crystal; symmetry; case; functional; remark; result; experiment
Tl2TeI6; P21/c, No. 14; -; PBEsol; -; ΔHf -0.3 eV/atom; -
HfAg; P4/nmm, No. 129; -; revPBE+D3; -; "lattice parameter a 3.387 Å; c-axis lattice parameter 6.554 Å"; -
tetragonal germanium(IV) oxide; -; -; optB88-vdW, Reuss's bound, as under hydrostatic pressure; -; B0 209 GPa; bulk modulus 258 GPa (rutile, K' fixed at 7)
stibnite diantimony trisulfide; -; -; revPBE+D3; -; high-frequency relative permittivity 16.1; electronic permittivity 7.2 (orthorhombic, in the basal plane)
γ-copper monobromide; -; -; HSE06; -; lattice parameter a 5.731 Å; a = 5.69 Å (zinc blende, 300 K, X-ray diffraction)
LiYF4; I41/a; on the r2SCAN structure; evGW0; -; theoretical band gap Eg 13.1 eV; band gap 10.3 eV (scheelite, single crystal)
scacchite (manganous chloride); R-3m, No. 166; -; PBE0; -; theoretical minimum vertical gap between the valence and conduction bands 6.06 eV; -
rock salt baria; Fm-3m, No. 225; -; optB86b-vdW; -; "isotropic shear modulus 37.9 GPa; aggregate Young's modulus 97.6 GPa; isotropic transverse contraction ratio 0.287; elastic constant C11 136 GPa; elastic constant C12 46.4 GPa; elastic constant C13 46.4 GPa"; shear modulus 36.79 GPa (rock salt, 296 K, adiabatic, Hill average of single-crystal constants, ultrasonic pulse), Poisson's ratio 0.256 (rock salt, single crystal, 298 K, Hill average from single-crystal constants, ultrasonic pulse), C11 126 GPa, C12 48.1 GPa (single crystal, 293 K, ultrasonic)
filled skutterudite EuOs4Sb12; -; -; HSE06; -; volume per atom 24 Å³ per atom; -
AgAsSe2; R-3m; -; MS2; -; "lattice parameter a 3.868 Å; c-axis lattice parameter 19.269 Å"; a = 3.915, c = 20.376 Å (diffraction)
EuVO4; I41/amd; -; vdW-DF3-opt2; -; spin magnetic moment of Eu 6.00 Bohr magnetons; -
potassium metatantalate (KTaO3); Pm-3m, No. 221; r²SCAN-relaxed geometry; PBEsol; on the structure from r²SCAN; high-frequency relative permittivity 5.47; electronic permittivity 4.3 (single crystal, infrared reflectivity)
c-diindium trioxide; -; -; revPBE; -; "elastic constant C33 211 GPa; elastic constant C44 53.3 GPa; elastic constant C66 53.3 GPa"; -
Nd4InSbS9; P43212; -; AM05; 4f levels left out; theoretical band gap Eg 2.1 eV; Nd4InSbS9 (tetragonal): band gap 2.12 eV
rock salt barium monosulfide; -; r2SCAN+rVV10 optimized structure; G0W0 from r²SCAN, plus r²SCAN's shift by spin-orbit coupling; -; theoretical band gap Eg 3.8 eV; band gap 4.0 eV
tetragonal scheelite bismuth vanadium tetraoxide; I41/a, No. 88; -; PBEsol; -; static dielectric constant 53; BiVO4 (monoclinic scheelite): static permittivity 68 (ceramic, at microwave frequency)
orthorhombic diantimony triselenide; -; -; MACE-MPA-0 (a learned potential that was trained on PBE), at its own relaxed structure and not DFT's; -; volume per atom 31 Å³ per atom; volume 27.09 Å³/atom (diffraction)
LiV3O8; P21/m; -; AM05; -; theoretical minimum vertical gap between the valence and conduction bands 1.90 eV; -
γ-titanium monoaluminide; P4/mmm, No. 123; -; HSEsol; -; volume per atom 16 Å³ per atom; -
KSi2P3; C2/c; on the r2SCAN structure; DD-r²SCANH; -; theoretical band gap Eg 1.9 eV; -
MgS; F-43m; -; HSE06+D3; -; theoretical band gap Eg 4.7 eV; -
zinc blende copper monochloride; F-43m, No. 216; r²SCAN-relaxed geometry; mTASK; -; theoretical minimum vertical gap between the valence and conduction bands 2.22 eV; band gap 3.4 eV (direct)
Heusler Ni2TiAl; -; -; AM05; -; ΔHf -0.6 eV/atom; -
tetraboron carbide (B4C); Cm, No. 8; -; BLYP; -; B0 227 GPa; B4C (R-3m): bulk modulus 253.7 GPa (298 K)